Simulation summary

crystal & space group & case & method & remark & result & experiment \\
\hline
FeB-type hafnium monosilicide (100) surface & - & 13.7 Å film & DFT (PBEsol) & - & density of states within about 0.2 eV of the Fermi level 0.491 states/eV per atom & - \\
tantalum niobium carbide Ta2NbC3 & I4/mmm & boron-on-carbon substitution (next to 4 Nb and 2 Ta), 1 in 15 & DFT (PBEsol) & - & density of states within about 0.4 eV of the Fermi level 0.307 states/eV per atom & - \\
sodium molybdenum selenide NaMo3Se3 & P6_3/m & - & DFT (PBE) & - & volume 21.7 Å³ per atom & - \\
ordered In0.5Ga0.25Al0.25N & I-4 & neutral aluminum antisite on the indium site (site 2 of 2), 32-atom cell, from the pure elements & PW91 & doubtful: it includes the strain energy of another functional's geometry & formation energy -2.94 eV & - \\
tungstia (WO3) & Pm-3m & neutral copper interstitial, 32-atom cell & DFT (PBEsol) & - & largest shift of a host atom 0.034 Å & - \\
lanthanum copper oxyselenide (LaCuOSe) & P4/nmm & - & HSE06 hybrid DFT & - & calculated smallest direct gap 2.769 eV & band gap = 2.8 eV (powder, diffuse reflectance absorption edge) \\
Be-Pt compound Be12Pt & I4/mmm & neutral beryllium vacancy (site 1 of 3), 52-atom cell, Pt-rich & PW91 & doubtful: it includes the strain energy of another functional's geometry & formation energy 0.00 eV & - \\
Ga4NAs2Sb & Pmm2 & - & r2SCAN meta-GGA & - & density of states within about 0.4 eV of the Fermi level 0.066 states/eV per atom & - \\
magnesium monoxide (MgO) & F-43m & (110) surface plane, 4.9 Å film & r2SCAN+D4 & - & electron affinity 2.45 eV & MgO (rocksalt, Fm-3m): electron affinity = 0.85 eV (300 K) \\
4H-SiC & P63mc & - & r2SCAN+rVV10 & - & calculated widest gap near the Fermi level 2.572 eV; calculated gap between filled and empty levels 2.572 eV & band gap = 3.3 eV (4H, approximate) \\
Zr8C3N5 & Cmm2 & niobium-on-zirconium substitution (site 2 of 4), 12.5% Nb & DFT (PBE) & - & density of states within about 0.4 eV of the Fermi level 0.283 states/eV per atom & - \\
HfZrN2 & P-6m2 & neutral Zr vacancy, 36-atom cell & r2SCAN meta-GGA & - & density of states within about 0.4 eV of the Fermi level 0.243 states/eV per atom & - \\
Y-Ta-Mo-W compound YTaMoW3 & R3m & - & DFT (PBEsol) & - & density of states within about 0.4 eV of the Fermi level 0.504 states/eV per atom; energy of mixing from YTaW4 and YTaMo4 in the F-43m structure 2.276 meV/atom & - \\
Ti5TaAl2C4 & P3m1 & - & PW91 & - & density of states within about 0.4 eV of the Fermi level 0.326 states/eV per atom & - \\
ordered Hf0.5Zr0.5O2 & Pc & neutral oxygen vacancy (site 3 of 4), 24-atom cell, from the pure elements & MACE-MPA-0 (machine-learned potential) & - & formation energy 6.22 eV & - \\
ordered WSe1.75Te0.25 & P3m1 & neutral tungsten vacancy (site 1 of 4), 36-atom cell, from the pure elements & rev-vdW-DF2 & - & formation energy 3.15 eV & - \\
AgCuAl2O4 & P-6m2 & (11-20) surface, 4.4 Å film & DFT (PBE) & - & mean distance to the nearest neighbour 1.853 Å; distance between the film's outermost nuclei 3.118 Å; shortest distance between two atoms 1.770 Å & - \\
α-GeSe & Pnma & sheet, 1 layer & DFT-LDA & - & ionization potential 4.77 eV & GeSe (orthorhombic (GeS-type, Pnma)): ionisation energy = 5.47 eV (photoemission) \\
Cs2HF & R-3m & - & DFT (PBEsol) & - & lowest optical phonon at the zone centre (negative if imaginary) 41.88 cm⁻¹; mean electronic relative permittivity 2.781; long-wavelength refractive index (mean over directions) 1.668; birefringence (extraordinary less ordinary index) 0.000 & - \\
TaMnB4 & R3m & neutral Ta-on-Mn antisite, under +1% of biaxial strain in the (0001) plane, 24-atom cell & DFT (PBEsol) & - & mean outward shift of the defect site's first shell of neighbours 0.067 Å; largest shift of a host atom 0.127 Å & - \\
magnesium cadmium zinc telluride MgCdZnTe3 & P3m1 & (11-20) surface plane, 4.5 Å film & PET-OMat-S (machine-learned potential) & - & surface energy 0.19 J/m² & - \\
palladium monosilicide (PdSi) & Pmmn & (001) surface plane, 20.0 Å film & r2SCAN+rVV10 & - & work function 4.11 eV & - \\
Sc2PtZn & - & (110) film, about 9 Å thick, with Ta for the outermost Sc & PW91 & - & calculated band gap 0.00 eV & - \\
K2Sb2HfS6 (10-10) surface & P-3 & 17.6 Å film & DFT (PBE) & - & ionization potential 4.05 eV & - \\
CoPtSi2 & Pmn21 & (100) surface, 5.1 Å film & r2SCAN meta-GGA & - & work function 4.85 eV & - \\
O3-type sodium thiochromite & - & iodine-on-sulfur substitution, 1 in 14 & r2SCAN+rVV10 & - & net spin moment of the cell 22 μB; largest spin moment on one atom 2.996 μB & - \\
In2SbCl & P-6m2 & ultrathin sheet, 3 layers & rev-vdW-DF2 & - & mean distance to the nearest neighbour 2.879 Å; height between the outermost atoms 15.61 Å; mean spacing of the layers 6.157 Å & - \\
ordered In0.5GaAl0.5O3 & Cm & - & DFT (PBE) & - & calculated widest gap near the Fermi level 1.623 eV; calculated gap between filled and empty levels 1.623 eV & - \\
ordered InSe0.5S0.5 & P3m1 & ultrathin sheet, 3 layers & PBE+D3(BJ) & - & mean distance to the nearest neighbour 2.598 Å; height between the outermost atoms 21.60 Å; mean spacing of the layers 8.164 Å & - \\
Cu3Al4 & C2/m & - & MACE-MPA-0 (machine-learned potential) & - & volume 14.0 Å³ per atom & - \\
PtNiGeSi & P2_1 & - & PET-OMat-S (machine-learned potential) & - & volume 14.4 Å³ per atom & - \\
Y-Cu compound YCu & - & thin (110)-oriented layer, about 7 Å thick, with Sc for the outermost Y & DFT (PBE) & - & work function 3.45 eV & - \\